At the r²SCAN+rVV10 level, Zn3BeTe4 (space group I-42m) shows a calculated minimum direct band gap of 2.36 eV.
According to HSE, two-layer pseudowollastonite (calcium metasilicate) (space group C2/c) has a calculated minimum direct band gap of 6.57 eV, a mass density of 2.90 g cm⁻³ and a formation energy with respect to competing phases of 20 meV/atom. Experimentally, CaSiO3 (C2/c) has a density of 2.91 g/cm³ (pseudowollastonite).
At the HSE level, GaMg<sub>2</sub>CuS<sub>4</sub> (space group Pmn2<sub>1</sub>) shows a calculated minimum direct band gap of 3.08 eV and a calculated E<sub>g</sub>^SOC of 3.08 eV.
According to HSE, KAg2AsSe4 (space group I222) has a calculated minimum direct band gap of 0.47 eV.
According to HSE, cubic spinel zinc indate has a calculated minimum direct band gap of 2.99 eV, a mass density of 6.71 g cm⁻³ and a formation energy with respect to competing phases of 29 meV/atom.
At the HSE level, cubic magnesium hexafluorozirconate shows a calculated minimum direct band gap of 9.15 eV.
According to r²SCAN+U, MnNiAg<sub>2</sub>O<sub>4</sub> (space group P2/m) has a calculated minimum direct band gap of 0.57 eV.
According to HSE, AlInO<sub>3</sub> (space group P6<sub>3</sub>/mmc) has a calculated minimum direct band gap of 4.44 eV, a calculated E<sub>g</sub>^SOC of 4.11 eV, a mass density of 5.83 g cm⁻³ and a formation energy with respect to competing phases of 36 meV/atom.
At the r²SCAN+rVV10 level, SnS3 (space group P21/m) shows a calculated minimum direct band gap of 0.65 eV.
According to HSE, 12R-lead(II) iodide has a calculated minimum direct band gap of 2.95 eV and a calculated E<sub>g</sub>^SOC of 2.06 eV. Experiment gives PbI2 (P-3m1) a band gap of 2.5 eV (earlier measurements by other methods) and a band gap of 2.52 eV (bulk crystal).
At the HSE level, MgAg<sub>2</sub>Te<sub>2</sub> (space group P-3m1) shows a calculated minimum direct band gap of 1.45 eV.
According to r²SCAN, Cu2GaAlSe4 (space group I-4) has a calculated minimum direct band gap of 0.97 eV.
According to HSE, WBi<sub>3</sub>O<sub>7</sub> (space group C2) has a calculated minimum direct band gap of 1.39 eV.
At the HSE level, SnTi<sub>3</sub>O<sub>8</sub> (space group P2) shows a calculated minimum direct band gap of 4.17 eV.
At the HSE level, Sr3Si2 (space group P43212) shows a calculated minimum direct band gap of 0.87 eV and a calculated E<sub>g</sub>^SOC of 0.77 eV.
At the HSE level, CuCdAlTe3 (space group Cm) shows a calculated minimum direct band gap of 1.47 eV and a calculated E<sub>g</sub>^SOC of 1.31 eV.